DFT results

formula & symmetry & system & theory & V/N [Å3/atom] & measured \\
\hline
MoTi₃C₄ & I4/mmm & - & r2SCAN meta-GGA & 10.1 & - \\
Sr₂HgGe & Fm3̄m & - & SOGGA11-X & 30.5 & - \\
wurtzite cadmium telluride & P6₃mc & (112̄0) plane strained biaxially by +0.75% & Stillinger-Weber (force field) & 34.8 & unstrained CdTe (F-43m): volume = 34.01 Å³/atom (diffraction) \\
ScO2 & P-1 & +1% uniaxial strain along [001] & HSE03 & 11.0 & - \\